Compound, Symmetry, Case, Functional, Remark, Result, measured
Cu2PbP2Cl2, Fmm2, -, DFT (PBE), doubtful, c 12.84 Å, -
delafossite TaAgN2, -, "(11-20) biaxial strain, ε = -0.5%", r2SCAN meta-GGA, -, c 18.81 Å; D_calc 9.837 g/cm³; mean nearest-neighbour distance 2.087 Å; shortest bond length from Ag to its first coordination sphere 2.086 Å; maximum first-shell Ag–neighbour separation r_max 2.086 Å; (11-20) out-of-plane strain 0.261 %, "unstrained TaAgN2 (R-3m): a = 3.141, c = 18.81 Å (powder)"
CdHg2, I4/mmm, -, DFT (PBEsol), doubtful, c 8.719 Å; mean nearest-neighbour distance 2.906 Å, "a = 3.965, c = 8.607 Å (C11b)"
TiHfPb2O6, P4mm, -, DFT (PBEsol), doubtful, c 8.250 Å; average Hf-site bond length (5 nearest neighbors) 2.021 Å, -